- monoclinic NiTi₂S₂Se₂ (space group Cm): PBEsol minimum first-shell distance around S 2.276 Å, longest center-to-vertex distance in the S coordination polyhedron 2.482 Å
- AgNbO2S (space group Ima2): SevenNet-l3i5 (machine-learned potential) average volume per atom 16.8 Å3/atom
- monoclinic HfO2 (space group P21/c): PBE average volume per atom 11.7 Å3/atom; vs experiment: volume = 11.53 Å³/atom (diffraction)
- CdSnSTe (space group R3m): SCAN electronic DOS in a window of about ±0.2 eV centered on the Fermi energy 0.055 states/eV per atom